With r²SCAN, we obtain for monoclinic Na₂Li₃IrO₆ (space group C2/m) a plasma frequency of 1.12 eV, a rms Fermi velocity of 1.23 ×10⁵ m/s, a resistivity times mean free path of 51.1 ×10⁻¹⁶ Ω m², a lowest plasma frequency of 0.84 eV, a highest plasma frequency of 1.38 eV and a resistivity times mean free path along best axis of 37.0 ×10⁻¹⁶ Ω m². Calculations on monoclinic K₂Cu₂MgSe₄ (space group C2/m) with r²SCAN yield a plasma frequency of 2.29 eV, a rms Fermi velocity of 2.72 ×10⁵ m/s, a resistivity times mean free path of 27.2 ×10⁻¹⁶ Ω m², a lowest plasma frequency of 1.04 eV, a highest plasma frequency of 3.14 eV and a resistivity times mean free path along best axis of 15.5 ×10⁻¹⁶ Ω m². With r²SCAN, we obtain for hexagonal Y₆PtIn₂ (space group P6̄2m) a plasma frequency of 2.69 eV, a rms Fermi velocity of 3.45 ×10⁵ m/s, a resistivity times mean free path of 26.7 ×10⁻¹⁶ Ω m², a lowest plasma frequency of 1.47 eV, a highest plasma frequency of 4.18 eV and a resistivity times mean free path along best axis of 12.0 ×10⁻¹⁶ Ω m². With r²SCAN, we obtain for V2Ru3Ir (space group P2/m) a plasma frequency of 5.14 eV, a rms Fermi velocity of 4.20 ×10⁵ m/s, a resistivity times mean free path of 8.82 ×10⁻¹⁶ Ω m², a lowest plasma frequency of 3.48 eV, a highest plasma frequency of 6.51 eV and a resistivity times mean free path along best axis of 5.65 ×10⁻¹⁶ Ω m². Calculations on tetragonal CsIn₂Bi₂ (space group I4/mmm) with r2SCAN+rVV10 yield a plasma frequency of 3.45 eV, a rms Fermi velocity of 10.2 ×10⁵ m/s, a resistivity times mean free path of 43.1 ×10⁻¹⁶ Ω m², a lowest plasma frequency of 0.97 eV, a highest plasma frequency of 4.17 eV and a resistivity times mean free path along best axis of 29.6 ×10⁻¹⁶ Ω m². With r²SCAN, we obtain for hexagonal Ti₅CoSn₃ (space group P6₃/mcm) a plasma frequency of 2.56 eV, a rms Fermi velocity of 2.37 ×10⁵ m/s, a resistivity times mean free path of 19.0 ×10⁻¹⁶ Ω m², a lowest plasma frequency of 1.87 eV, a highest plasma frequency of 3.57 eV and a resistivity times mean free path along best axis of 10.4 ×10⁻¹⁶ Ω m². With r²SCAN, we obtain for orthorhombic Sc₂Cu₃Ga (space group Fmmm) a plasma frequency of 4.36 eV, a rms Fermi velocity of 4.32 ×10⁵ m/s, a resistivity times mean free path of 12.3 ×10⁻¹⁶ Ω m², a lowest plasma frequency of 3.81 eV, a highest plasma frequency of 5.23 eV and a resistivity times mean free path along best axis of 8.91 ×10⁻¹⁶ Ω m². With r2SCAN+rVV10, we obtain for orthorhombic TiNiBi (space group Pmma) a plasma frequency of 4.35 eV, a rms Fermi velocity of 5.13 ×10⁵ m/s, a resistivity times mean free path of 14.7 ×10⁻¹⁶ Ω m², a lowest plasma frequency of 1.44 eV, a highest plasma frequency of 6.36 eV and a resistivity times mean free path along best axis of 7.74 ×10⁻¹⁶ Ω m². With r2SCAN+rVV10, we obtain for orthorhombic YbUTe₄ (space group Imm2) a plasma frequency of 1.79 eV, a rms Fermi velocity of 1.76 ×10⁵ m/s, a resistivity times mean free path of 54.1 ×10⁻¹⁶ Ω m², a lowest plasma frequency of 0.31 eV, a highest plasma frequency of 3.04 eV and a resistivity times mean free path along best axis of 22.9 ×10⁻¹⁶ Ω m². With r²SCAN, we obtain for Ta4GaGeC2 (space group P-6m2) a plasma frequency of 4.56 eV, a rms Fermi velocity of 5.90 ×10⁵ m/s, a resistivity times mean free path of 14.9 ×10⁻¹⁶ Ω m², a lowest plasma frequency of 2.83 eV, a highest plasma frequency of 5.22 eV and a resistivity times mean free path along best axis of 11.5 ×10⁻¹⁶ Ω m². With r2SCAN+rVV10, we obtain for orthorhombic PtTe₂ (space group Cmcm) a plasma frequency of 5.73 eV, a rms Fermi velocity of 9.91 ×10⁵ m/s, a resistivity times mean free path of 15.8 ×10⁻¹⁶ Ω m², a lowest plasma frequency of 2.20 eV, a highest plasma frequency of 9.27 eV and a resistivity times mean free path along best axis of 6.37 ×10⁻¹⁶ Ω m². In experiments on PtTe2 (P-3m1), the plasma energy is 3.43 eV (in the basal plane, 10 K, Drude-Lorentz fit to infrared conductivity). With r²SCAN, we obtain for orthorhombic VCoB (space group Pmma) a plasma frequency of 2.35 eV, a rms Fermi velocity of 2.18 ×10⁵ m/s, a resistivity times mean free path of 21.8 ×10⁻¹⁶ Ω m², a lowest plasma frequency of 1.53 eV, a highest plasma frequency of 3.21 eV and a resistivity times mean free path along best axis of 12.7 ×10⁻¹⁶ Ω m². With r²SCAN, we obtain for Sc2SbP (space group R-3m) a plasma frequency of 2.99 eV, a rms Fermi velocity of 6.48 ×10⁵ m/s, a resistivity times mean free path of 36.0 ×10⁻¹⁶ Ω m², a lowest plasma frequency of 2.62 eV, a highest plasma frequency of 3.16 eV and a resistivity times mean free path along best axis of 33.0 ×10⁻¹⁶ Ω m². Calculations on RhCuIn2 (space group P4/mmm) with r²SCAN yield a plasma frequency of 6.26 eV, a rms Fermi velocity of 8.33 ×10⁵ m/s, a resistivity times mean free path of 10.8 ×10⁻¹⁶ Ω m², a lowest plasma frequency of 5.20 eV, a highest plasma frequency of 6.73 eV and a resistivity times mean free path along best axis of 9.48 ×10⁻¹⁶ Ω m². Calculations on monoclinic CaRh₃P₂ (space group C2/m) with r²SCAN yield a plasma frequency of 2.52 eV, a rms Fermi velocity of 3.34 ×10⁵ m/s, a resistivity times mean free path of 27.2 ×10⁻¹⁶ Ω m², a lowest plasma frequency of 1.22 eV, a highest plasma frequency of 3.32 eV and a resistivity times mean free path along best axis of 15.1 ×10⁻¹⁶ Ω m². Calculations on Sr2LaAu3 (space group Cmmm) with r²SCAN yield a plasma frequency of 4.02 eV, a rms Fermi velocity of 4.89 ×10⁵ m/s, a resistivity times mean free path of 16.2 ×10⁻¹⁶ Ω m², a lowest plasma frequency of 3.44 eV, a highest plasma frequency of 4.30 eV and a resistivity times mean free path along best axis of 14.2 ×10⁻¹⁶ Ω m². Calculations on tetragonal Ac₂Au₃Al₄Ge (space group P4̄m2) with r²SCAN yield a plasma frequency of 4.30 eV, a rms Fermi velocity of 6.50 ×10⁵ m/s, a resistivity times mean free path of 18.0 ×10⁻¹⁶ Ω m², a lowest plasma frequency of 3.06 eV, a highest plasma frequency of 4.80 eV and a resistivity times mean free path along best axis of 14.6 ×10⁻¹⁶ Ω m². Calculations on ErRh4B4 (space group P42/nmc) with r²SCAN yield a plasma frequency of 3.80 eV, a rms Fermi velocity of 3.70 ×10⁵ m/s, a resistivity times mean free path of 13.6 ×10⁻¹⁶ Ω m², a lowest plasma frequency of 3.32 eV, a highest plasma frequency of 4.02 eV and a resistivity times mean free path along best axis of 12.7 ×10⁻¹⁶ Ω m². With r²SCAN, we obtain for triclinic La₃YPt₄ (space group P1̄) a plasma frequency of 3.75 eV, a rms Fermi velocity of 4.33 ×10⁵ m/s, a resistivity times mean free path of 16.4 ×10⁻¹⁶ Ω m², a lowest plasma frequency of 3.29 eV, a highest plasma frequency of 4.19 eV and a resistivity times mean free path along best axis of 13.3 ×10⁻¹⁶ Ω m². Calculations on orthorhombic Ti₄AlN₂ (space group Cmcm) with r²SCAN yield a plasma frequency of 3.05 eV, a rms Fermi velocity of 3.08 ×10⁵ m/s, a resistivity times mean free path of 17.3 ×10⁻¹⁶ Ω m², a lowest plasma frequency of 1.81 eV, a highest plasma frequency of 4.34 eV and a resistivity times mean free path along best axis of 8.80 ×10⁻¹⁶ Ω m². With r2SCAN+rVV10, we obtain for tetragonal CaSbTe₂ (space group P4/mmm) a plasma frequency of 6.92 eV, a rms Fermi velocity of 13.2 ×10⁵ m/s, a resistivity times mean free path of 14.1 ×10⁻¹⁶ Ω m², a lowest plasma frequency of 6.66 eV, a highest plasma frequency of 7.05 eV and a resistivity times mean free path along best axis of 13.9 ×10⁻¹⁶ Ω m². Calculations on hexagonal LuPtSn (space group P6̄2m) with r²SCAN yield a plasma frequency of 3.25 eV, a rms Fermi velocity of 5.34 ×10⁵ m/s, a resistivity times mean free path of 26.4 ×10⁻¹⁶ Ω m², a lowest plasma frequency of 2.52 eV, a highest plasma frequency of 4.35 eV and a resistivity times mean free path along best axis of 14.0 ×10⁻¹⁶ Ω m². With r²SCAN, we obtain for cubic MgZrPtAg (space group F4̄3m) a plasma frequency of 4.62 eV, a rms Fermi velocity of 4.87 ×10⁵ m/s and a resistivity times mean free path of 11.5 ×10⁻¹⁶ Ω m². With r²SCAN, we obtain for RuPd2Pt8 (space group C2/m) a plasma frequency of 4.83 eV, a rms Fermi velocity of 3.29 ×10⁵ m/s, a resistivity times mean free path of 8.57 ×10⁻¹⁶ Ω m², a lowest plasma frequency of 4.55 eV, a highest plasma frequency of 5.07 eV and a resistivity times mean free path along best axis of 7.81 ×10⁻¹⁶ Ω m². Calculations on tetragonal Y₂MnAlC (space group P4/mmm) with r²SCAN yield a plasma frequency of 3.08 eV, a rms Fermi velocity of 4.24 ×10⁵ m/s, a resistivity times mean free path of 23.5 ×10⁻¹⁶ Ω m², a lowest plasma frequency of 2.62 eV, a highest plasma frequency of 3.29 eV and a resistivity times mean free path along best axis of 21.5 ×10⁻¹⁶ Ω m². Calculations on triclinic La₂Ru₂In₃ (space group P1̄) with r²SCAN yield a plasma frequency of 2.44 eV, a rms Fermi velocity of 4.01 ×10⁵ m/s, a resistivity times mean free path of 35.8 ×10⁻¹⁶ Ω m², a lowest plasma frequency of 1.87 eV, a highest plasma frequency of 3.07 eV and a resistivity times mean free path along best axis of 24.1 ×10⁻¹⁶ Ω m². With r²SCAN, we obtain for trigonal Ag₂Zn₄Al₃ (space group P3m1) a plasma frequency of 7.17 eV, a rms Fermi velocity of 10.4 ×10⁵ m/s, a resistivity times mean free path of 10.8 ×10⁻¹⁶ Ω m², a lowest plasma frequency of 6.93 eV, a highest plasma frequency of 7.29 eV and a resistivity times mean free path along best axis of 10.1 ×10⁻¹⁶ Ω m². Calculations on monoclinic Cu₃Se₂Br (space group Cc) with r²SCAN yield a plasma frequency of 2.83 eV, a rms Fermi velocity of 3.14 ×10⁵ m/s, a resistivity times mean free path of 20.9 ×10⁻¹⁶ Ω m², a lowest plasma frequency of 2.77 eV, a highest plasma frequency of 2.94 eV and a resistivity times mean free path along best axis of 20.0 ×10⁻¹⁶ Ω m². With r²SCAN, we obtain for hexagonal Ti₄GaPN₂ (space group P6̄m2) a plasma frequency of 2.84 eV, a rms Fermi velocity of 3.53 ×10⁵ m/s, a resistivity times mean free path of 22.5 ×10⁻¹⁶ Ω m², a lowest plasma frequency of 2.82 eV, a highest plasma frequency of 2.87 eV and a resistivity times mean free path along best axis of 21.8 ×10⁻¹⁶ Ω m². With r²SCAN, we obtain for hexagonal ZrNi₂Zn (space group P6₃/mmc) a plasma frequency of 4.48 eV, a rms Fermi velocity of 4.34 ×10⁵ m/s, a resistivity times mean free path of 11.3 ×10⁻¹⁶ Ω m², a lowest plasma frequency of 4.41 eV, a highest plasma frequency of 4.52 eV and a resistivity times mean free path along best axis of 11.1 ×10⁻¹⁶ Ω m². Calculations on SrRu2GeN (space group Cmcm) with r²SCAN yield a plasma frequency of 3.46 eV, a rms Fermi velocity of 3.74 ×10⁵ m/s, a resistivity times mean free path of 16.4 ×10⁻¹⁶ Ω m², a lowest plasma frequency of 3.36 eV, a highest plasma frequency of 3.58 eV and a resistivity times mean free path along best axis of 14.8 ×10⁻¹⁶ Ω m². Calculations on tetragonal MnPd₄ (space group I4/m) with r²SCAN yield a plasma frequency of 3.12 eV, a rms Fermi velocity of 2.31 ×10⁵ m/s, a resistivity times mean free path of 15.7 ×10⁻¹⁶ Ω m², a lowest plasma frequency of 3.06 eV, a highest plasma frequency of 3.15 eV and a resistivity times mean free path along best axis of 15.5 ×10⁻¹⁶ Ω m².